Computed values

antimony pentachloride (#14) by DFT (LDA) -> m_e* 1.01 m0
tetragonal silicon disulfide by rSCAN -> m_e* 0.51 m0
Li2O (Pnma), at 4 GPa by LAK -> m_e* 0.99 m0
Cs2SiS3 (#12), +2% uniaxial strain parallel to [100] by DFT-r2SCAN -> m_e* 1.42 m0
LiGeBiTe3 (P3m1) by GAM -> m_e* 0.35 m0
Na2MnSnSe4 (I-4) by TASK -> m_e* 1.65 m0
H2CdF4 (#12), pressurized to 7.5 GPa by DFT-r2SCAN -> m_e* 0.49 m0
LiLa2FeO6 (#148), -1.5% uniaxial strain parallel to [0001] by DFT-HSE06 (remark: not the ground state) -> m_e* 1.58 m0
C3H3BrN2O3 (P21/m) by r2SCAN+D3(BJ) -> m_e* 4.55 m0
Ca3SrTa2O9 (P-3m1) by DFT-PBEsol -> m_e* 0.60 m0
aluminum monoxide (#92) by DFT-r2SCAN -> m_e* 1.12 m0
KTaO3 (Pm-3m), +2% biaxial strain in the (110) plane by DFT-PBEsol -> m_e* 0.41 m0; vs measured: KTaO3 (Pm-3m): electron mass = 0.5 m_e (density-of-states, degenerate n-type, Schottky barrier tunnelling)
K2BaMnV2O8 (#164), under biaxial strain of +2% in the (11-20) plane by DFT-PBEsol (remark: doubtful: the result may have an error that comes from the set-up or the analysis) -> m_e* 1.60 m0
15R-ZnS (R3m), +3% biaxial strain in the (0001) plane by DFT-r2SCAN -> m_e* 0.19 m0; vs measured: unstrained ZnS (F-43m): electron mass = 0.2 m_e (infrared cyclotron resonance in pulsed fields)
N-niobium pentoxide, under biaxial strain of -2.4% in the (001) plane by DFT-HSE06 -> m_e* 0.77 m0; vs measured: Nb2O5 (α): electron mass = 4 m_e (oxygen-deficient, n-type, Seebeck effect)
ordered In0.75Ga0.25Te, sheet, uniaxial strain of -0.75% parallel to the shortest primitive vector by DFT-r2SCAN -> m_e* 0.20 m0